Simulation summary

crystal, symmetry, case, expt., method, cell volume per atom [Å³ per atom]
Ag₂PdGeO₄, "I4̄m2, #119", -, -, SevenNet-l3i5 (machine-learned potential), 12.7
ordered Cd₀.₅Hg₀.₅I₂, "P4̄m2, #115", (001) in-plane biaxial strain of -1.5%, -, PBE+D3, 41.5
In6P5As, C222, -, -, r2SCAN, 26.2
TaWMo, Fmm2, -, -, LDA, 15.9
ordered Sc₀.₅In₀.₅N, "R3̄m, #166", (0001) in-plane biaxial strain of -2.4%, -, PBE, 11.9
HfZr4C2P3, R-3m, -, -, PBEsol, 15.7
ordered PbSe₀.₅Te₀.₅, "R3̄m, #166", -, -, r2SCAN, 32.1
In2GaAlO6, P-6m2, -1.5% biaxial strain in the (0001) plane, -, PET-OMat-S (machine-learned potential), 11.4
ordered In₀.₅Al₁.₅O₃, "R3, #146", -, -, PBE, 9.7
Ga₂AlP₃, "P3m1, #156", -, -, GFN1-xTB (tight binding), 22.1
ordered CdSe₀.₂Te₀.₈, "I4̄, #82", under uniaxial strain of +1.5% in the [110] direction, -, PET-OMat-S+D3(BJ) (machine-learned potential), 33.5
Co₄FePt₃, "I4/mmm, #139", (001) in-plane biaxial strain of +1%, -, PBEsol, 12.6
MgMnGe₄, "I4/mcm, #140", -, -, PBE, 17.0
orthorhombic Ag₂SO₄, -, -, volume 13.40 Å³/atom (diffraction), PBE+D3(BJ), 13.8
Mg₂AsBr, "R3m, #160", -, -, LDA, 28.2
LiAlHf₂O₆, "P4/mmm, #123", -, -, PBEsol, 12.8